Relaxed structures from a DFT study of Ag on La's site in La2O3 (Ia-3)

They can include metastable forms and reference structures, such as a clean host or a free molecule. Learned potentials proposed many of the starting structures, and made any amorphous part.

A periodic cell (1 Ag, 31 La and 48 O atoms), relaxed in r2SCAN:
80
Lattice="0 0 -11.3787 0 11.3787 0 11.3787 0 0" pbc="T T T"
La 8.504 2.526 -11.377
La 5.661 5.708 -11.368
La 11.344 5.676 -11.376
La 5.65 0.035 -11.311
O 4.323 1.677 -10.498
O 7.279 4.268 -10.226
O 1.534 7.176 -10.208
O 9.808 9.93 -10.212
O 10.204 1.623 -9.916
O 1.116 4.109 -9.902
O 6.795 7.357 -9.906
O 7.17 1.144 -9.764
O 4.189 4.593 -9.78
O 9.905 6.886 -9.777
O 1.444 10.395 -9.792
O 4.2 9.752 -9.658
La 5.655 2.836 -8.881
La 11.352 8.542 -8.848
La 8.87 0.004 -8.526
La 2.487 5.69 -8.537
La 8.199 5.699 -8.525
Ag 2.867 10.689 -8.37
La 0.036 2.795 -8.223
La 5.672 8.538 -8.148
O 1.686 0.601 -7.294
O 9.965 4.475 -7.348
O 4.194 6.871 -7.255
O 7.155 10.216 -7.274
O 6.923 4.175 -7.175
O 1.128 7.254 -7.143
O 10.18 9.743 -7.142
O 9.882 1.444 -6.858
O 4.818 1.893 -6.922
O 1.601 4.113 -6.882
O 7.228 7.157 -6.832
O 4.059 10.033 -6.802
La 5.715 0.072 -5.727
La 2.923 2.435 -5.718
La 8.522 3.154 -5.722
La -0.001 5.641 -5.698
La 5.658 5.636 -5.708
La 2.815 8.196 -5.672
La 8.505 8.842 -5.666
La 0.029 11.29 -5.675
O 7.312 1.467 -4.499
O 4.061 4.186 -4.516
O 9.791 7.11 -4.544
O 1.582 9.864 -4.46
O 1.158 1.541 -4.264
O 10.188 4.087 -4.258
O 4.509 7.272 -4.234
O 6.836 9.806 -4.218
O 4.233 1.127 -4.059
O 7.128 4.509 -4.12
O 1.452 6.829 -4.137
O 9.911 10.171 -4.086
La 5.679 2.834 -3.152
La 11.358 8.499 -3.159
La 8.828 5.678 -2.857
La 3.167 5.685 -2.849
La 2.513 11.372 -2.824
La 8.192 11.363 -2.826
La 11.375 2.844 -2.552
La 5.668 8.552 -2.51
O 9.905 1.179 -1.586
O 1.427 4.553 -1.609
O 7.131 6.862 -1.585
O 4.527 4.154 -1.48
O 10.188 7.252 -1.461
O 4.202 10.201 -1.505
O 6.824 1.544 -1.432
O 1.113 9.788 -1.431
O 1.56 1.481 -1.196
O 9.773 4.219 -1.182
O 4.07 7.179 -1.146
O 7.257 9.907 -1.149
La 11.358 0.057 -0.017
La 2.848 3.18 -0.01
La 8.522 8.224 -0.003
La 2.783 8.862 -0.008

A periodic cell (1 Ag, 31 La and 48 O atoms), relaxed in r2SCAN with forces of up to 0.15 eV/Å left:
80
Lattice="0 0 -11.3787 0 11.3787 0 11.3787 0 0" pbc="T T T"
La 0.014 0.065 -11.367
La 5.644 5.714 -11.375
La 8.515 8.223 -11.364
La 5.693 0.035 -11.337
La 2.854 8.943 -11.303
O 4.369 1.738 -10.641
O 7.226 4.23 -10.219
O 1.562 7.22 -10.208
O 9.847 9.931 -10.22
O 10.205 1.611 -9.927
O 1.092 4.139 -9.92
O 6.778 7.334 -9.921
O 7.183 1.166 -9.776
O 4.177 4.56 -9.788
O 9.881 6.858 -9.763
O 4.296 10.111 -9.636
O 1.528 10.382 -9.627
La 5.616 2.796 -8.945
La 11.371 8.529 -8.834
La 2.475 5.685 -8.536
La 8.147 5.684 -8.533
Ag 2.959 11.375 -8.54
La 8.873 11.373 -8.535
La 11.374 2.842 -8.239
La 5.613 8.567 -8.13
O 1.53 0.994 -7.452
O 4.298 1.252 -7.436
O 9.881 4.509 -7.304
O 4.176 6.802 -7.28
O 7.181 10.2 -7.296
O 6.777 4.028 -7.153
O 1.089 7.23 -7.152
O 10.203 9.757 -7.143
O 9.849 1.439 -6.852
O 1.564 4.151 -6.861
O 7.224 7.138 -6.852
O 4.376 9.627 -6.424
La 2.857 2.423 -5.769
La 8.51 3.144 -5.709
La 5.649 5.646 -5.696
La 11.35 5.654 -5.683
La 2.824 8.159 -5.655
La 8.517 8.832 -5.682
La 0.015 11.301 -5.708
La 5.693 11.338 -5.733
O 4.065 4.154 -4.582
O 7.282 1.462 -4.521
O 9.782 7.136 -4.518
O 1.568 9.893 -4.48
O 1.176 1.574 -4.315
O 4.215 1.148 -4.159
O 10.176 4.084 -4.238
O 4.511 7.193 -4.181
O 6.879 9.798 -4.217
O 7.126 4.504 -4.109
O 1.414 6.82 -4.077
O 9.937 10.208 -4.126
La 5.67 2.824 -3.174
La 11.367 8.518 -3.142
La 3.162 5.684 -2.844
La 8.823 5.686 -2.848
La 2.528 11.37 -2.848
La 8.205 11.371 -2.844
La 11.367 2.847 -2.552
La 5.668 8.543 -2.523
O 9.936 1.159 -1.569
O 1.41 4.547 -1.618
O 7.124 6.864 -1.581
O 6.877 1.571 -1.475
O 4.512 4.17 -1.514
O 10.176 7.282 -1.455
O 4.216 10.22 -1.531
O 1.174 9.79 -1.381
O 1.571 1.474 -1.217
O 9.782 4.232 -1.175
O 7.278 9.902 -1.169
O 4.068 7.214 -1.107
La 8.517 2.533 -0.009
La 2.826 3.211 -0.04
La 11.353 5.716 -0.011

A periodic cell (1 Ag, 31 La and 48 O atoms, charge -1, atomic moments summing to 0.9 μB), relaxed in r2SCAN with forces of up to 0.16 eV/Å left:
80
Lattice="0 0 -11.3787 0 11.3787 0 11.3787 0 0" pbc="T T T"
La 2.812 3.129 -11.362
La 11.376 11.352 -11.351
La 2.779 8.905 -11.338
O 4.119 1.444 -10.231
O 7.254 4.219 -10.235
O 1.573 7.11 -10.236
O 9.709 9.899 -10.237
O 10.177 1.575 -9.935
O 1.143 4.096 -9.937
O 6.816 7.254 -9.927
O 4.568 9.744 -9.946
O 1.301 10.075 -9.936
O 7.131 1.152 -9.809
O 4.2 4.517 -9.806
O 9.889 6.822 -9.817
La 5.671 2.84 -8.899
La 11.361 8.541 -8.88
La 2.486 5.678 -8.544
La 8.185 5.679 -8.547
Ag 3.938 11.365 -8.546
La 8.828 11.361 -8.549
La 11.365 2.816 -8.218
La 5.678 8.516 -8.199
O 9.888 4.529 -7.277
O 4.207 6.839 -7.29
O 7.131 10.206 -7.278
O 1.302 1.278 -7.158
O 6.821 4.095 -7.169
O 1.139 7.26 -7.16
O 10.177 9.78 -7.16
O 4.575 1.611 -7.147
O 9.709 1.453 -6.863
O 1.574 4.241 -6.858
O 7.25 7.135 -6.856
O 4.125 9.906 -6.859
La 2.784 2.447 -5.756
La 8.509 3.168 -5.7
La 5.646 5.669 -5.695
La 11.366 5.677 -5.703
La 2.808 8.22 -5.736
La 8.513 8.857 -5.697
La 5.669 11.361 -5.688
La 11.374 11.376 -5.742
O 1.569 9.905 -4.552
O 7.247 1.453 -4.531
O 4.066 4.213 -4.543
O 9.765 7.136 -4.546
O 4.493 7.278 -4.254
O 1.136 1.563 -4.2
O 10.198 4.09 -4.235
O 6.816 9.779 -4.234
O 4.204 1.133 -4.121
O 7.117 4.52 -4.111
O 1.446 6.846 -4.125
O 9.878 10.198 -4.107
La 5.64 2.833 -3.197
La 11.361 8.531 -3.198
La 3.144 5.678 -2.861
La 8.842 5.676 -2.859
La 2.48 11.367 -2.856
La 8.185 11.366 -2.852
La 11.36 2.824 -2.522
La 5.642 8.517 -2.521
O 9.881 1.156 -1.606
O 1.446 4.509 -1.591
O 7.117 6.83 -1.604
O 4.205 10.216 -1.591
O 6.812 1.575 -1.481
O 4.493 4.078 -1.467
O 10.195 7.264 -1.484
O 1.136 9.786 -1.516
O 1.565 1.449 -1.164
O 9.764 4.217 -1.171
O 4.066 7.139 -1.172
O 7.244 9.893 -1.182
La 8.508 2.495 -0.021
La 5.647 5.678 -0.019
La 11.362 5.679 -0.014
La 8.507 8.181 -0.009
La 5.674 11.373 -0.024

A periodic cell (1 Ag, 63 La and 96 O atoms, charge -1, atomic moments summing to 0.9 μB), relaxed in r2SCAN:
160
Lattice="-11.3787 -11.3787 0 -11.3787 0 -11.3787 0 -11.3787 -11.3787" pbc="T T T"
O -12.97 -12.827 -21.591
O -15.897 -15.461 -21.293
O -18.532 -18.166 -21.172
La -14.549 -17.062 -19.909
La -13.888 -11.373 -19.904
La -17.058 -14.215 -19.575
La -11.313 -8.583 -19.594
O -9.804 -10.372 -18.723
O -18.53 -15.894 -18.649
O -15.601 -12.521 -18.64
O -15.86 -18.595 -18.538
O -12.554 -12.982 -18.529
O -18.018 -20.97 -18.38
O -21.15 -18.571 -18.245
O -15.488 -15.586 -18.22
O -12.903 -9.928 -18.228
La -14.229 -19.572 -17.071
La -22.735 -17.094 -17.076
La -17.072 -17.081 -17.078
La -11.377 -17.063 -17.054
La -19.903 -14.552 -17.065
La -14.226 -13.888 -17.051
La -17.061 -11.37 -17.053
La -11.32 -11.426 -17.097
La -8.469 -8.917 -17.12
O -15.446 -21.27 -15.867
O -18.663 -18.531 -15.9
O -12.966 -15.6 -15.897
O -9.795 -12.862 -15.877
O -15.468 -9.915 -15.909
O -12.547 -18.642 -15.599
O -18.222 -15.475 -15.597
O -15.914 -12.955 -15.591
O -10.216 -9.821 -15.634
O -12.528 -7.281 -15.615
O -15.611 -18.213 -15.482
O -21.283 -15.913 -15.487
O -9.924 -15.909 -15.467
O -12.829 -12.538 -15.486
O -7.142 -10.227 -15.456
La -17.07 -19.91 -14.553
La -11.379 -14.22 -14.537
La -19.569 -17.064 -14.22
La -13.905 -17.059 -14.216
La -14.548 -11.381 -14.206
La -8.851 -11.378 -14.228
La -3.168 -11.369 -14.217
La -13.878 -5.69 -14.229
La -11.378 -19.893 -13.891
La -17.074 -14.206 -13.871
La -5.673 -14.212 -13.902
La -11.364 -8.546 -13.91
O -12.843 -21.573 -12.951
O -9.93 -18.198 -12.976
O -15.614 -15.904 -12.951
O -7.143 -12.536 -12.956
O -12.824 -10.221 -12.96
O -9.907 -6.851 -12.966
O -18.538 -12.534 -12.923
O -12.545 -15.479 -12.831
O -10.211 -12.964 -12.826
O -21.605 -12.947 -12.828
O -15.882 -9.796 -12.841
O -4.534 -9.782 -12.825
O -6.84 -7.258 -12.83
O -12.522 -4.104 -12.846
O -12.945 -7.154 -12.551
O -12.974 -18.52 -12.532
O -18.659 -15.58 -12.511
O -7.261 -15.587 -12.536
O -15.476 -12.847 -12.531
O -4.102 -12.834 -12.524
O -9.781 -9.908 -12.544
La -11.375 -22.719 -11.366
La -8.513 -19.571 -11.383
La -11.384 -17.067 -11.37
La -14.226 -14.542 -11.37
La -8.521 -13.891 -11.376
La -11.361 -11.371 -11.374
La -5.685 -11.373 -11.378
La -14.215 -8.859 -11.374
La -2.852 -8.849 -11.368
La -8.527 -8.197 -11.377
La -17.051 -5.68 -11.377
La -11.371 -5.687 -11.381
La -5.699 -5.664 -11.357
La -14.209 -3.166 -11.379
La -19.929 -13.852 -11.343
La -17.095 -11.342 -11.31
O -18.461 -9.721 -10.458
O -9.797 -15.597 -10.224
O -12.941 -12.84 -10.219
O -7.273 -9.91 -10.213
O -15.457 -7.134 -10.234
O -4.107 -7.13 -10.206
O -9.794 -4.215 -10.211
O -10.234 -18.642 -9.908
O -15.932 -15.44 -9.905
O -6.841 -12.955 -9.908
O -12.512 -9.784 -9.913
O -1.166 -9.775 -9.907
O -10.215 -7.269 -9.914
O -12.847 -15.896 -9.779
O -18.365 -12.89 -9.789
O -9.902 -12.533 -9.784
O -15.559 -10.224 -9.778
O -4.224 -10.213 -9.781
O -7.154 -6.848 -9.783
O -12.827 -4.521 -9.803
O -9.97 -1.142 -9.801
La -11.366 -14.22 -8.86
La -17.09 -8.557 -8.877
La -5.687 -8.529 -8.859
La -11.379 -2.843 -8.848
La -8.859 -17.064 -8.541
La -13.87 -11.375 -8.53
La -8.195 -11.376 -8.526
La -8.865 -5.684 -8.527
La -3.172 -5.675 -8.518
Ag -8.412 -0.316 -8.475
La -11.367 -8.528 -8.194
La -5.723 -2.795 -8.157
O -15.566 -12.541 -7.278
O -9.904 -10.218 -7.265
O -1.438 -6.872 -7.294
O -12.821 -6.839 -7.276
O -7.154 -4.539 -7.269
O -4.513 -7.276 -7.151
O -10.23 -4.113 -7.15
O -10.215 -15.492 -7.147
O -12.51 -12.963 -7.142
O -6.84 -9.787 -7.144
O -7.267 -12.834 -6.838
O -12.948 -9.907 -6.841
O -9.784 -7.15 -6.835
O -4.103 -4.221 -6.83
O -7.179 -1.529 -6.672
La -14.211 -13.889 -5.68
La -11.37 -11.373 -5.68
La -17.059 -11.347 -5.732
La -8.524 -8.86 -5.679
La -2.822 -8.217 -5.702
La -5.681 -5.691 -5.684
La -8.525 -3.167 -5.68
O -9.777 -12.836 -4.517
O -7.264 -7.154 -4.529
O -1.56 -4.235 -4.539
O -10.214 -9.784 -4.221
O -6.833 -4.117 -4.216
O -4.489 -1.581 -4.212
O -12.821 -12.533 -4.091
O -7.145 -10.215 -4.088
O -4.206 -6.856 -4.107
La -11.364 -14.222 -3.173
La -5.674 -8.529 -3.159
La -8.857 -11.366 -2.825
La -8.195 -5.679 -2.841
O -4.206 -4.518 -1.595
O -6.829 -7.229 -1.485
O -9.806 -9.899 -1.17

A periodic cell (1 Ag, 31 La and 48 O atoms, charge -1, atomic moments summing to 0.9 μB), relaxed in r2SCAN:
80
Lattice="0 0 -11.3787 0 11.3787 0 11.3787 0 0" pbc="T T T"
La 0.03 0.03 -11.369
La 5.652 5.705 -11.364
La 11.361 5.701 -11.373
La 8.514 8.199 -11.355
La 2.886 8.908 -11.335
La 5.668 11.307 -11.346
O 4.109 1.443 -10.345
O 7.233 4.197 -10.238
O 1.584 7.188 -10.212
O 9.832 9.913 -10.221
O 4.779 9.498 -10.132
O 10.191 1.593 -9.927
O 1.119 4.109 -9.922
O 6.899 7.191 -9.9
O 7.143 1.136 -9.799
O 4.186 4.502 -9.803
O 9.938 6.864 -9.76
O 1.553 10.382 -9.765
La 5.642 2.797 -8.905
La 0.053 8.582 -8.862
Ag 2.899 0.511 -8.687
La 2.482 5.676 -8.536
La 8.186 5.663 -8.545
La 8.854 11.364 -8.545
La 11.346 2.826 -8.218
La 5.636 8.535 -8.194
O 4.379 1.562 -7.265
O 9.892 4.494 -7.272
O 4.188 6.772 -7.286
O 7.161 10.211 -7.308
O 1.372 1.121 -7.247
O 6.802 4.031 -7.163
O 1.116 7.252 -7.16
O 10.201 9.761 -7.163
O 9.765 1.438 -6.853
O 1.541 4.205 -6.86
O 7.268 7.102 -6.841
O 4.293 9.69 -6.594
La 5.631 11.335 -5.762
La 2.795 2.476 -5.716
La 8.502 3.143 -5.692
La 5.658 5.651 -5.708
La 11.343 5.68 -5.692
La 2.838 8.18 -5.688
La 8.499 8.844 -5.702
La 11.363 11.331 -5.699
O 7.249 1.453 -4.537
O 4.07 4.184 -4.547
O 9.762 7.137 -4.52
O 1.555 9.884 -4.509
O 4.188 1.145 -4.156
O 1.115 1.566 -4.243
O 10.183 4.094 -4.226
O 4.518 7.21 -4.214
O 6.834 9.78 -4.242
O 7.122 4.504 -4.098
O 1.417 6.815 -4.084
O 9.895 10.187 -4.11
La 5.654 2.805 -3.186
La 11.356 8.524 -3.155
La 2.492 11.365 -2.86
La 8.179 11.358 -2.862
La 3.155 5.667 -2.847
La 8.828 5.681 -2.84
La 11.353 2.837 -2.524
La 5.667 8.525 -2.528
O 9.904 1.159 -1.596
O 1.432 4.523 -1.579
O 7.125 6.839 -1.575
O 4.209 10.223 -1.635
O 6.835 1.559 -1.479
O 4.509 4.091 -1.467
O 10.184 7.267 -1.447
O 1.14 9.801 -1.446
O 1.569 1.471 -1.199
O 9.77 4.229 -1.156
O 4.064 7.143 -1.179
O 7.294 9.888 -1.19
La 8.502 2.497 -0.017
La 2.814 3.157 -0.01

A periodic cell (1 Ag, 63 La and 96 O atoms, charge -1, atomic moments summing to 0.9 μB), relaxed in r2SCAN:
160
Lattice="-11.3787 -11.3787 0 -11.3787 0 -11.3787 0 -11.3787 -11.3787" pbc="T T T"
La -22.703 -22.704 -22.737
O -12.904 -12.825 -21.599
O -15.89 -15.483 -21.296
O -18.529 -18.231 -21.185
Ag -19.836 -22.248 -20.056
La -14.544 -17.075 -19.924
La -13.887 -11.382 -19.921
La -17.06 -14.23 -19.589
La -11.382 -8.541 -19.591
O -18.528 -15.912 -18.667
O -15.599 -12.546 -18.664
O -18.355 -21.18 -18.641
O -9.977 -10.242 -18.618
O -15.925 -18.691 -18.543
O -12.54 -12.977 -18.538
O -21.175 -18.538 -18.236
O -15.481 -15.625 -18.236
O -12.976 -9.927 -18.23
La -14.225 -19.59 -17.071
La -22.748 -17.064 -17.063
La -17.075 -17.086 -17.084
La -19.901 -14.557 -17.071
La -14.225 -13.904 -17.075
La -17.061 -11.382 -17.073
La -11.377 -11.409 -17.071
La -8.557 -8.89 -17.089
O -15.475 -21.281 -15.91
O -18.659 -18.543 -15.927
O -12.971 -15.611 -15.911
O -9.805 -12.855 -15.89
O -15.484 -9.921 -15.916
O -12.547 -18.647 -15.613
O -18.215 -15.491 -15.618
O -15.911 -12.972 -15.62
O -10.23 -9.805 -15.603
O -12.524 -7.268 -15.595
O -15.612 -18.225 -15.495
O -21.285 -15.9 -15.482
O -9.929 -15.939 -15.467
O -12.845 -12.562 -15.486
O -7.158 -10.214 -15.52
La -17.073 -19.92 -14.571
La -11.375 -14.239 -14.551
La -19.57 -17.062 -14.223
La -13.905 -17.07 -14.223
La -14.548 -11.385 -14.224
La -8.853 -11.384 -14.24
La -3.172 -11.369 -14.236
La -13.88 -5.686 -14.213
La -11.382 -19.907 -13.909
La -17.07 -14.219 -13.89
La -5.676 -14.221 -13.911
La -11.368 -8.529 -13.887
O -12.835 -21.583 -12.966
O -9.918 -18.228 -12.966
O -15.612 -15.917 -12.957
O -18.518 -12.514 -12.998
O -7.141 -12.538 -12.976
O -12.825 -10.22 -12.97
O -9.906 -6.838 -12.956
O -4.541 -9.799 -12.851
O -12.543 -15.491 -12.841
O -10.208 -12.97 -12.845
O -21.595 -12.929 -12.826
O -15.881 -9.8 -12.847
O -6.845 -7.275 -12.846
O -12.526 -4.091 -12.831
O -18.666 -15.597 -12.553
O -15.444 -12.861 -12.573
O -12.966 -18.529 -12.545
O -7.257 -15.604 -12.537
O -4.088 -12.839 -12.533
O -9.777 -9.917 -12.545
O -12.942 -7.138 -12.522
La -8.534 -19.59 -11.389
La -11.378 -17.071 -11.383
La -14.228 -14.564 -11.366
La -8.519 -13.899 -11.388
La -11.365 -11.385 -11.388
La -5.682 -11.384 -11.386
La -14.215 -8.867 -11.387
La -2.853 -8.863 -11.393
La -8.526 -8.198 -11.38
La -17.052 -5.688 -11.389
La -11.356 -5.657 -11.368
La -5.701 -5.665 -11.361
La -14.198 -3.157 -11.365
La -19.848 -13.828 -11.33
La -17.052 -11.43 -11.331
O -18.615 -9.917 -10.338
O -9.78 -15.609 -10.229
O -12.946 -12.848 -10.224
O -7.27 -9.92 -10.231
O -15.478 -7.155 -10.231
O -4.116 -7.171 -10.224
O -9.768 -4.175 -10.201
O -17.958 -13.236 -10.12
O -10.225 -18.653 -9.918
O -15.842 -15.557 -9.899
O -6.838 -12.971 -9.921
O -12.513 -9.793 -9.928
O -1.18 -9.771 -9.915
O -10.22 -7.261 -9.922
O -12.816 -15.919 -9.785
O -9.9 -12.542 -9.803
O -15.573 -10.212 -9.787
O -4.226 -10.234 -9.8
O -7.156 -6.857 -9.795
O -12.811 -4.498 -9.77
O -9.809 -0.98 -9.754
La -11.364 -14.229 -8.87
La -17.09 -8.568 -8.899
La -5.686 -8.538 -8.872
La -11.306 -2.783 -8.856
La -8.861 -17.078 -8.543
La -13.868 -11.38 -8.537
La -8.194 -11.38 -8.544
La -8.862 -5.688 -8.528
La -3.167 -5.701 -8.53
La -11.368 -8.536 -8.21
La -5.706 -2.823 -8.187
O -15.554 -12.527 -7.29
O -9.905 -10.226 -7.288
O -12.845 -6.858 -7.287
O -1.447 -6.862 -7.256
O -7.156 -4.588 -7.274
O -10.207 -15.49 -7.156
O -12.51 -12.969 -7.152
O -6.842 -9.802 -7.163
O -10.231 -4.108 -7.161
O -4.522 -7.298 -7.149
O -7.268 -12.847 -6.859
O -12.943 -9.913 -6.848
O -9.799 -7.157 -6.846
O -4.078 -4.245 -6.829
O -7.052 -1.668 -6.582
La -17.091 -11.402 -5.761
La -14.215 -13.894 -5.691
La -11.364 -11.38 -5.691
La -8.524 -8.867 -5.698
La -2.837 -8.21 -5.681
La -11.383 -5.684 -5.7
La -5.679 -5.697 -5.69
La -8.51 -3.179 -5.681
O -9.781 -12.845 -4.533
O -7.269 -7.168 -4.529
O -1.569 -4.222 -4.515
O -10.214 -9.784 -4.244
O -6.831 -4.15 -4.2
O -4.503 -1.574 -4.226
O -12.825 -12.529 -4.105
O -7.145 -10.218 -4.122
O -4.211 -6.858 -4.088
La -11.363 -14.205 -3.161
La -5.678 -8.545 -3.167
La -8.851 -11.373 -2.849
La -8.194 -5.698 -2.845
O -4.206 -4.518 -1.583
O -6.836 -7.272 -1.466
O -9.791 -9.889 -1.198

The host's own cell (La2O3), relaxed in HSE06 with the lattice held:
{"group": "Ia-3", "cell": {"a": 11.379}, "sites": [["La", "8b", 0.25, 0.25, 0.25], ["La", "24d", 0, 0.25, 0.4705], ["O", "48e", 0.1109, 0.148, 0.6213]]}

A periodic cell (1 Ag, 31 La and 48 O atoms, charge +3, net moment 1 μB), relaxed in HSE06 with forces of up to 0.10 eV/Å left:
80
Lattice="0 0 -11.3787 0 11.3787 0 11.3787 0 0" pbc="T T T"
La 2.825 3.166 -11.361
O 7.25 4.234 -10.217
O 1.57 7.296 -10.161
O 9.896 9.915 -10.201
O 4.141 1.339 -10.067
O 10.17 1.642 -9.966
O 1.153 4.161 -9.942
O 6.822 7.301 -9.928
O 4.392 9.874 -9.853
O 7.167 1.163 -9.805
O 4.216 4.502 -9.807
O 9.902 6.847 -9.761
O 1.054 11.011 -9.026
La 5.715 2.87 -8.879
La 11.288 8.439 -8.779
La 2.517 5.688 -8.535
La 8.175 5.688 -8.535
Ag 4.105 11.377 -8.534
La 8.892 11.375 -8.537
La 11.293 2.934 -8.29
La 5.716 8.505 -8.193
O 1.171 0.423 -7.989
O 9.904 4.528 -7.31
O 4.215 6.873 -7.265
O 7.169 10.21 -7.266
O 4.405 1.5 -7.216
O 6.825 4.073 -7.145
O 1.153 7.217 -7.129
O 10.176 9.739 -7.104
O 4.143 10.034 -7.003
O 9.899 1.457 -6.875
O 1.572 4.083 -6.909
O 7.25 7.141 -6.854
La 8.542 3.166 -5.688
La 0.009 5.656 -5.667
La 5.69 5.69 -5.686
La 2.825 8.21 -5.708
La 8.52 8.818 -5.676
La 5.745 11.364 -5.658
La 2.915 2.547 -5.63
La 11.307 11.278 -5.61
O 7.291 1.449 -4.542
O 4.083 4.192 -4.541
O 9.835 7.135 -4.516
O 1.584 9.903 -4.494
O 1.198 1.576 -4.345
O 10.215 4.097 -4.235
O 4.516 7.283 -4.245
O 6.85 9.807 -4.228
O 4.251 1.172 -4.116
O 7.148 4.519 -4.114
O 1.49 6.847 -4.128
O 9.937 10.201 -4.091
La 5.712 2.849 -3.158
La 0.019 8.493 -3.148
La 3.182 5.686 -2.847
La 8.86 5.686 -2.846
La 2.536 11.376 -2.846
La 8.204 11.376 -2.846
La 0.018 2.882 -2.543
La 5.711 8.524 -2.538
O 9.936 1.173 -1.6
O 1.489 4.527 -1.564
O 7.148 6.856 -1.581
O 4.251 10.201 -1.578
O 6.846 1.564 -1.465
O 10.214 7.276 -1.458
O 4.515 4.089 -1.45
O 1.196 9.8 -1.344
O 1.584 1.471 -1.195
O 9.835 4.239 -1.175
O 4.083 7.179 -1.154
O 7.288 9.923 -1.152
La 11.304 0.101 -0.08
La 2.914 8.824 -0.068
La 5.744 0.008 -0.034
La 8.516 2.556 -0.018
La 0.009 5.719 -0.025
La 5.691 5.681 -0.009
La 8.54 8.209 -0.005

A periodic cell (1 Ag, 31 La and 48 O atoms, charge +2), relaxed in HSE06 with forces of up to 0.21 eV/Å left:
80
Lattice="0 0 -11.3787 0 11.3787 0 11.3787 0 0" pbc="T T T"
La 2.831 3.163 -11.357
La 11.362 0.118 -11.326
O 7.254 4.249 -10.214
O 1.582 7.285 -10.172
O 9.827 9.915 -10.24
O 4.131 1.345 -10.07
O 10.101 1.695 -9.956
O 1.16 4.129 -9.934
O 6.827 7.301 -9.93
O 4.386 9.867 -9.851
O 7.145 1.159 -9.807
O 4.213 4.506 -9.804
O 9.933 6.891 -9.745
O 0.904 11.181 -9.081
La 5.72 2.869 -8.881
La 11.342 8.563 -8.803
La 2.499 5.686 -8.536
La 8.222 5.682 -8.532
Ag 4.065 11.377 -8.531
La 8.88 11.373 -8.545
La 11.361 2.786 -8.279
La 5.719 8.5 -8.195
O 1.158 0.499 -7.81
O 9.932 4.481 -7.314
O 4.211 6.87 -7.271
O 7.16 10.203 -7.273
O 4.446 1.503 -7.215
O 6.835 4.071 -7.151
O 1.152 7.25 -7.146
O 10.155 9.715 -7.125
O 4.138 10.025 -6.997
O 9.818 1.44 -6.854
O 1.592 4.097 -6.9
O 7.254 7.125 -6.86
La 2.906 2.514 -5.661
La 8.556 3.159 -5.698
La 0.007 5.647 -5.699
La 5.691 5.679 -5.694
La 2.825 8.21 -5.711
La 8.532 8.818 -5.677
La 11.358 11.287 -5.704
La 5.754 11.358 -5.658
O 4.076 4.176 -4.554
O 7.291 1.444 -4.526
O 9.837 7.128 -4.523
O 1.6 9.893 -4.487
O 1.195 1.572 -4.343
O 4.518 7.276 -4.252
O 10.228 4.093 -4.235
O 6.854 9.8 -4.225
O 4.243 1.157 -4.123
O 7.146 4.518 -4.112
O 1.491 6.844 -4.137
O 9.94 10.187 -4.111
La 5.707 2.839 -3.172
La 0.016 8.508 -3.158
La 3.176 5.677 -2.856
La 8.874 5.682 -2.853
La 2.521 11.375 -2.84
La 8.238 11.369 -2.839
La 0.016 2.862 -2.528
La 5.71 8.521 -2.537
O 9.953 1.17 -1.563
O 1.49 4.528 -1.558
O 7.148 6.847 -1.59
O 4.246 10.201 -1.58
O 6.834 1.553 -1.475
O 4.52 4.086 -1.453
O 10.226 7.268 -1.46
O 1.193 9.805 -1.333
O 1.601 1.483 -1.191
O 9.835 4.242 -1.176
O 4.08 7.174 -1.161
O 7.28 9.916 -1.163
La 2.907 8.83 -0.068
La 5.743 0.005 -0.033
La 8.511 2.557 -0.029
La 0.006 5.714 0
La 5.693 5.685 -0.007
La 8.553 8.207 -0.002

A periodic cell (1 Ag, 31 La and 48 O atoms, charge +1, net moment 1 μB), relaxed in HSE06:
80
Lattice="0 0 -11.3787 0 11.3787 0 11.3787 0 0" pbc="T T T"
La 0.007 0.07 -11.373
La 5.647 5.712 -11.369
La 8.519 8.209 -11.363
La 2.852 8.964 -11.318
O 4.088 1.519 -10.427
O 7.225 4.232 -10.204
O 1.569 7.233 -10.206
O 9.854 9.935 -10.218
O 10.197 1.613 -9.935
O 1.101 4.146 -9.943
O 6.775 7.333 -9.922
O 7.153 1.183 -9.797
O 4.183 4.477 -9.81
O 9.882 6.869 -9.768
O 4.331 10.201 -9.662
O 1.567 10.402 -9.625
La 5.672 2.831 -8.883
La 0.006 8.539 -8.834
Ag 2.984 0.046 -8.567
La 2.478 5.686 -8.537
La 8.16 5.698 -8.533
La 8.882 11.376 -8.535
La 11.362 2.844 -8.238
La 5.628 8.566 -8.112
O 1.558 1.006 -7.467
O 4.311 1.263 -7.461
O 9.875 4.506 -7.299
O 4.184 6.796 -7.288
O 7.186 10.203 -7.292
O 6.769 4.009 -7.153
O 1.115 7.231 -7.155
O 10.21 9.774 -7.153
O 9.857 1.443 -6.86
O 1.559 4.154 -6.881
O 7.229 7.137 -6.855
O 4.358 9.632 -6.459
La 2.845 2.426 -5.767
La 8.524 3.147 -5.692
La 5.654 5.657 -5.692
La 11.355 5.664 -5.689
La 2.834 8.152 -5.653
La 8.528 8.842 -5.688
La 0.019 11.301 -5.709
La 5.687 11.308 -5.728
O 4.074 4.159 -4.584
O 7.281 1.458 -4.514
O 9.794 7.143 -4.521
O 1.571 9.89 -4.476
O 1.174 1.574 -4.317
O 4.215 1.149 -4.181
O 10.182 4.093 -4.239
O 4.518 7.186 -4.176
O 6.885 9.791 -4.21
O 7.129 4.507 -4.116
O 1.424 6.813 -4.071
O 9.938 10.219 -4.13
La 5.666 2.825 -3.202
La 11.37 8.52 -3.152
La 2.525 0 -2.857
La 3.173 5.681 -2.852
La 8.83 5.692 -2.854
La 8.207 11.372 -2.867
La 11.352 2.85 -2.552
La 5.673 8.521 -2.519
O 9.922 1.171 -1.576
O 1.425 4.539 -1.584
O 7.123 6.853 -1.575
O 6.825 1.564 -1.45
O 4.49 4.12 -1.485
O 10.179 7.285 -1.453
O 4.239 10.224 -1.529
O 1.185 9.804 -1.381
O 1.563 1.491 -1.225
O 9.78 4.239 -1.178
O 4.074 7.205 -1.109
O 7.273 9.909 -1.149
La 2.746 3.259 -0.065
La 8.52 2.538 -0.009
La 11.34 5.732 -0.009
La 5.776 11.348 -0.004
